Computed values

[AM05] Lu2TeH4 (space group R-3m, no. 166): theoretical direct band gap = 1.021 eV
[HSE06 hybrid DFT] CsBeBrCl2 (space group Cc, no. 9), -1.2% axial strain in the [100] direction: theoretical direct band gap = 6.458 eV
[r2SCAN+D3(BJ)] ZnIn2O4 (space group R3m, no. 160): theoretical direct band gap = 1.063 eV
[RS-DDH] ordered Ga0.25Al0.75N (space group P-43m, no. 215): theoretical direct band gap = 5.035 eV; vs measured: Ga0.25Al0.75N (alloy, wurtzite, P63mc): band gap 5.25 eV (film, 300 K, deep-UV photoluminescence)
[HSE06 hybrid DFT] CsPbBr3 (space group I4/mcm, no. 140), +1.6% equibiaxial strain in (110): theoretical direct band gap = 2.539 eV
[DD-RSH-CAM] Sr2BiSbO6 (space group R-3, no. 148): theoretical direct band gap = 5.134 eV
[optB88-vdW] Ga2SeI4 (space group I4/mmm): theoretical direct band gap = 1.072 eV
[GFN1-xTB (tight binding)] anatase TiO2 (space group I41/amd, no. 141), +4.5% shear, axes [001] and [100]: theoretical direct band gap = 1.804 eV; vs measured: unstrained TiO2 (anatase, I41/amd): smallest direct gap 3.98 eV (experiment quoted from earlier work)
[DD-PBE0] ordered K0.75Na0.25Cl (space group Cmmm, no. 65): theoretical direct band gap = 8.688 eV
[r2SCAN+D3(BJ)] AgHS (space group Aem2, no. 39), -1.5% equibiaxial strain in (100) (remark: doubtful: it relaxed to a cell whose proportions differ from the given one's by over 8%): theoretical direct band gap = 2.565 eV
[r2SCANh] InGaAlN3 (space group P3m1, no. 156), +2% axial strain in the [0001] direction: theoretical direct band gap = 1.688 eV
[HSE06 hybrid DFT] CsKSe (space group F-43m, no. 216): theoretical direct band gap = 3.093 eV
[AK13] Sc2InGaN4 (space group Amm2, no. 38): theoretical direct band gap = 2.843 eV
[v2-sregTM] Li2BaTiO4 (space group I-42m, no. 121), +0.75% axial strain in the [001] direction: theoretical direct band gap = 4.697 eV
[HSE06 hybrid DFT] Sr2SiGeO6 (space group P21): theoretical direct band gap = 5.963 eV
[rev-vdW-DF2] TlOCl (space group Pmmn, no. 59): theoretical direct band gap = 0.889 eV